Calculated properties

MgZnO2 in P3m1 | PBE+D3(BJ) | computed band-gap energy: 1.80 eV; vs measured: Mg0.5Zn0.5O (alloy): band gap = 4.5 eV (film, metastable solid solution)
Lu2SO2 in Ima2 | DFT-PBEsol | computed band-gap energy: 2.20 eV; vs measured: Lu2SO2 (P-3m1): band gap = 4.48 eV (powder, diffuse reflectance)
BaSrHfTiO6 in Pmmm | DFT (r2SCAN) | computed band-gap energy: 2.77 eV
(100) theta-aluminium oxide surface, slab thickness = 11.6 Å | PBEsol+D3 | computed band-gap energy: 4.14 eV; vs measured: bulk Al2O3 (θ, C2/m): band gap = 7.4 eV
HfTiO4 in P2/c | hybrid DFT (HSE06) | computed band-gap energy: 4.40 eV; vs measured: HfTiO4 (orthorhombic, Pbcn): optical gap = 3.42 eV (film, as deposited, indirect allowed transition, XPS Hf:Ti 0.48:0.52, optical absorption)
beta-Y2Si2O7 in C2/m, (110) surface, 10.8 Å film | GLLB-SC | computed band-gap energy: 8.48 eV
HfSnSi2O8 in P-1 | HSE06@PBE | computed band-gap energy: 4.41 eV
(101) PdPb2 surface in I4/mcm, slab thickness = 9.1 Å | DFT-PBEsol | computed band-gap energy: 0.00 eV; vs measured: bulk PdPb2 (C16, I4/mcm): band gap = 0 eV (a metal, no gap)
(100) Ag3Al4 surface in C2/m, slab thickness = 17.2 Å | DFT-PBEsol | computed band-gap energy: 0.00 eV
Ca4AsSbO in I4mm, (100) surface, 11.4 Å film | hybrid DFT (HSE06) (remark: doubtful: the step to a band edge, which was taken from another method's bands, may not hold here) | computed band-gap energy: 0.00 eV
BaSiN2 in Cmce | HSE06@PBE | computed band-gap energy: 4.18 eV; vs measured: optical gap = 4.1 eV (roughly, at an unstated temperature)
(110) c-boron nitride surface, slab thickness = 7.7 Å | MS2 | computed band-gap energy: 2.92 eV; vs measured: bulk BN (cubic, F-43m): band gap = 6.1 eV
SrPbTiSnO6 in R3m | hybrid DFT (HSE06) | computed band-gap energy: 4.33 eV
CdHg2SeTe2 in P3m1, (11-20) surface, 6.9 Å film | DFT-PBE | computed band-gap energy: 0.94 eV
(10-10) wurtzite gallium monoarsenide surface, slab thickness = 10.4 Å | optB88-vdW | computed band-gap energy: 0.89 eV; vs measured: bulk GaAs (phase not stated): band gap = 1.43 eV (near room temperature)
ferroelectric lithium metatantalate | DFT-PBEsol | computed band-gap energy: 3.75 eV; vs measured: band gap = 4.7 eV
(11-20) vanadium(III) nitride surface in P63mc, slab thickness = 8.9 Å | DFT-PBEsol | computed band-gap energy: 0.00 eV; vs measured: bulk VN (NaCl type, Fm-3m): band gap = 0 eV (a metal, no gap)
(001) gamma-aluminium hydride surface, slab thickness = 8.6 Å | DFT-PBEsol | computed band-gap energy: 2.09 eV; vs measured: bulk AlH3 (R-3c): optical gap = 3.72 eV (powder, UV-vis diffuse reflectance absorption edge)
(110) CsTlClBr surface in P4mm, slab thickness = 3.4 Å | HSE06@PBE | computed band-gap energy: 4.12 eV
Sr2HfZrO6 in Pmna | HSE06@PBE | computed band-gap energy: 5.64 eV
(11-20) Li2SnN2 surface in P-3m1, slab thickness = 9.8 Å | DFT (r2SCAN) | computed band-gap energy: 1.10 eV
MgBe2PN in C2/m | DFT-PBEsol | computed band-gap energy: 0.21 eV
(001) wolframite-type magnesium wolframate surface, slab thickness = 9.9 Å | HSE06@PBE | computed band-gap energy: 5.04 eV; vs measured: MgWO4 (P2/c): optical gap = 4.17 eV (at an unstated temperature, by ultraviolet–visible spectroscopy, on a sample made by solid-state reaction)
Hf2ZrSe6 in P-31m, nanosheet, 3-layer slab | HSE06@PBE | computed band-gap energy: 1.09 eV